Q: What does HSE06+SOC give for the In0.0625Ga0.9375As0.4375Sb0.5625–In0.8125Ga0.1875As0.3125Sb0.6875 heterointerface on a (001) GaSb substrate?
A: The conduction-band edge of In0.8125Ga0.1875As0.3125Sb0.6875 above that of In0.0625Ga0.9375As0.4375Sb0.5625 is -0.014 eV, the calculated energy gap of In0.0625Ga0.9375As0.4375Sb0.5625 is 0.249 eV and the calculated energy gap of In0.8125Ga0.1875As0.3125Sb0.6875 is 0.089 eV.

Q: What does r²SCAN give for the 193Ir Mössbauer spectrum of La2IrCu3Sn4 (P-4m2)?
A: The Ir quadrupole splitting is -1.69 mm/s, the Vzz(Ir) is -10.9 ×10²¹ V/m² and the (Vxx − Vyy)/Vzz at the Ir site is 0.00.

Task: estimate the r²SCAN result for YPt2Si (Cmcm).
Answer: Vzz(Pt) -14.0 ×10²¹ V/m², (Vxx − Vyy)/Vzz at the Pt site 0.98, Vzz(Si) -1.22 ×10²¹ V/m² and (Vxx − Vyy)/Vzz at the Si site 0.74

Task: estimate the r²SCAN result for Zr2Pt (Pnma).
Answer: Vzz(Pt) 10.6 ×10²¹ V/m² and (Vxx − Vyy)/Vzz at the Pt site 0.40

Task: estimate the G0W0@HSE06 result for spinel Ag2MoO4 (on the r2SCAN structure).
Answer: calculated band gap 4.46 eV
In experiments on it, the optical gap is 3.38 eV (the highest of five samples, the lowest being 3.30 eV, at an unstated temperature, by diffuse reflectance, on a powder).

Task: estimate the r2SCAN with HSE06 band edges result for C substituting for Dy in bixbyite Dy2O3 (site 24d at 0.28 0 0.25) (remark: further charges may be stable).
Answer: emission linewidth at 300 K for hole capture by the -3 charge state 0.74 eV

Task: estimate the r²SCAN result for La2RhIrGe4 (Amm2).
Answer: Vzz(Ir) 3.81 ×10²¹ V/m², (Vxx − Vyy)/Vzz at the Ir site 0.94, size of the Ir NMR quadrupolar coupling CQ 75.2 MHz and highest-frequency Ir NQR line 42.8 MHz

Task: estimate the r2SCAN+SOC result for tsumoite (BiTe) (remark: The undoped crystal's own electrons and holes change the coefficient by 10 μV/K or more up to 10²⁰ per cm³ at 300 K, up to 10²⁰ at 600 K and up to 10²⁰ at 900 K, and the second set's often at heavier doping and lower temperature too. Those values, of which some even have their sign reversed, hang on the overlap, and on giving electrons and holes the same relaxation time. r2SCAN can close a real gap. HSE06 gives these bands no gap).
Answer: intrinsic electrical conductivity divided by the relaxation time at 300 K 6.6 ×10¹⁸ per Ω m s, intrinsic electrical conductivity divided by the relaxation time at 600 K 10 ×10¹⁸ per Ω m s and intrinsic electrical conductivity divided by the relaxation time at 900 K 14 ×10¹⁸ per Ω m s

Q: What does r²SCAN give for V6FeRu (Pm-3)?
A: The antiferromagnetic ordering temperature is 183 K and the mean-field ordering temperature is 284 K.

Q: What does r2SCAN+SOC give for holes in TaPtS5 (Cmcm) (remark: The undoped crystal's own electrons and holes change the coefficient by 10 μV/K or more up to 10²⁰ per cm³ at 300 K, up to 10²¹ at 600 K and up to 10²¹ at 900 K, and the second set's often at heavier doping and lower temperature too. Those values hang on the overlap, and on giving electrons and holes the same relaxation time. r2SCAN can close a real gap. HSE06 gives these bands no gap)?
A: The Seebeck coefficient (1e+18 cm⁻³ doping, 900 K) is 5 uV/K and the Seebeck coefficient (1e+20 cm⁻³ doping, 900 K) is 6 uV/K.

Q: What does r2SCAN with HSE06 band edges give for interstitial Ba in Ba3SrO4 (Cmmm) (in the growth that favours it most) (remark: further charges may be stable)?
A: The formation energy with the Fermi level at midgap is 0.74 eV.

Task: estimate the r2SCAN+rVV10 shifted to the HSE06 gap result for Rb2LaUSe4 (P2/m).
Answer: long-wavelength limit of the optical refractive index n∞ 2.41, 589 nm refractive index 2.08, birefringence in the long-wavelength limit 0.379, birefringence Δn at 589 nm 0.261 and lowest photon energy with direct absorption coefficient α_dir ≥ 1 μm⁻¹ 1.18 eV

Q: What does r²SCAN give for RbAgF3 (I4/mcm)?
A: The visible transmittance T_vis at a film thickness of 10 nm is 94 % and the hyperbolic bandwidth is 0.00 eV.

Q: What does r2SCAN+rVV10 give for Sn2GeSe3 (Immm)?
A: The (Vxx − Vyy)/Vzz at the Sn site is 0.13.

Task: estimate the HSE06+SOC result for p-type transport in TlPO4 (Cmcm).
Answer: Seebeck coefficient (1e+18 cm⁻³ doping, 300 K) 620 uV/K, Seebeck coefficient (1e+19 cm⁻³ doping, 300 K) 423 uV/K, Seebeck coefficient (1e+20 cm⁻³ doping, 300 K) 236 uV/K and Seebeck coefficient (1e+21 cm⁻³ doping, 300 K) 89 uV/K

Task: estimate the r²SCAN result for La2Rh3AuSn4 (P-4m2).
Answer: Vzz(Au) 4.05 ×10²¹ V/m² and (Vxx − Vyy)/Vzz at the Au site 0.00

Task: estimate the HSE06+SOC result for p-type transport in Sr2AuP (P21/m).
Answer: Seebeck coefficient (1e+18 cm⁻³ doping, 600 K) 688 uV/K, Seebeck coefficient (1e+19 cm⁻³ doping, 600 K) 491 uV/K, Seebeck coefficient (1e+20 cm⁻³ doping, 600 K) 299 uV/K and Seebeck coefficient (1e+21 cm⁻³ doping, 600 K) 137 uV/K

Q: What does r²SCAN give for tetragonal YC2 (at 600 K) (remark: metallic, and in good metals electrons carry most of the heat; by r2SCAN, their part is 51 W/(m K) at 300 K; the lattice part leaves out scattering by electrons, so may be too high)?
A: The lattice component of thermal conductivity (κl) is 15 W/(m·K), the isotope-pure lattice thermal conductivity (LTC) is 15 W/(m·K), the lattice thermal conductivity of a polycrystal with 100 nm grains is 11 W/(m·K), the lattice thermal diffusivity is 5.7 mm²/s and the anharmonic phonon linewidth as a percentage of phonon frequency (weighted by heat capacity) is 1.9.

Q: What does r2SCAN+U give for EuSn (Cmcm)?
A: The Weiss temperature θW is 23 K.

Q: What does r2SCAN with HSE06 band edges give for Fe substituting for Ga in Ca6GaN5 (P63/mcm) (in the growth that favours it most) (remark: further charges may be stable)?
A: The formation energy with the Fermi level at midgap is -0.84 eV.

Q: What does r2SCAN+SOC give for Nb2Se9 (P-1) (remark: The undoped crystal's own electrons and holes change the coefficient by 10 μV/K or more up to 10¹⁸ per cm³ at 600 K and up to 10¹⁹ at 900 K, and the second set's often at heavier doping and lower temperature too. Those values, of which some even have their sign reversed, hang on the gap, and on giving electrons and holes the same relaxation time. r2SCAN usually makes a gap too narrow. HSE06 gives these bands a gap of 1.48 eV)?
A: The 600 K undoped thermopower along the axis of second-highest σ is 6 uV/K and the 900 K undoped thermopower along the axis of second-highest σ is 16 uV/K.

Q: What does r²SCAN give for VNi2Pt2 (C2/m)?
A: The Vzz(Pt) is -10.1 ×10²¹ V/m² and the (Vxx − Vyy)/Vzz at the Pt site is 0.16.

Task: estimate the r2SCAN+rVV10 result for Ag2ZnSnTeS3 (Cm).
Answer: √⟨u_a²⟩ of Sn at 298 K 0.113 Å, rms displacement of Sn along the b axis at 298 K 0.112 Å, rms vibrational amplitude of tin in the c direction at 298 K 0.114 Å, √⟨u_a²⟩ of Te at 298 K 0.120 Å, rms displacement of Te along the b axis at 298 K 0.145 Å and rms vibrational amplitude of tellurium in the c direction at 298 K 0.121 Å

Q: What does r2SCAN with HSE06 band edges give for antisite Lu on the vanadium sublattice in scheelite LuVO4 (in the growth that favours it most)?
A: The formation energy with the Fermi level at midgap is 2.68 eV.

Task: estimate the r²SCAN result for Sr4Ca3Pd2 (C2/m).
Answer: Vzz(Pd) 4.25 ×10²¹ V/m², (Vxx − Vyy)/Vzz at the Pd site 0.56, size of the Pd NMR quadrupolar coupling CQ 67.8 MHz and highest-frequency Pd NQR line 19.3 MHz

Q: What does GW (G0W0@r2SCAN) give for weberite-type La3TaO7 (Cmcm)?
A: The calculated band gap is 5.46 eV.
In the lab, La3TaO7 (Cmcm) shows a band gap of 4.6 eV (orthorhombic weberite).

Q: What does r²SCAN give for Au-197 Mossbauer data on Sr2AuGa7 (P-4m2)?
A: The Au quadrupole splitting is -1.36 mm/s, the Vzz(Au) is -12.8 ×10²¹ V/m² and the (Vxx − Vyy)/Vzz at the Au site is 0.00.

Task: estimate the r2SCAN with HSE06 band edges result for Nb on Mo's site in scheelite-type BaMoO4 (I41/a) (in the growth that favours it most).
Answer: formation energy with the Fermi level at midgap 0.94 eV

Task: estimate the r²SCAN result for LuIrSi (Pnma).
Answer: size of the Ir NMR quadrupolar coupling CQ 308 MHz and highest-frequency Ir NQR line 170 MHz

Task: estimate the r²SCAN result for Ca2Pt5Si2 (P4/mmm).
Answer: Vzz(Si) 0.76 ×10²¹ V/m²

Q: What does r²SCAN give for Pu2(CN2)N2 (P-3m1)?
A: The average Bader volume of Pu is 17.4 Å^3, the average Bader volume of C is 7.9 Å^3 and the average Bader volume of N is 14.9 Å^3.

Task: estimate the r²SCAN result for Ni2IrCu (Cmmm).
Answer: size of the Ir NMR quadrupolar coupling CQ 47.8 MHz and highest-frequency Ir NQR line 25.0 MHz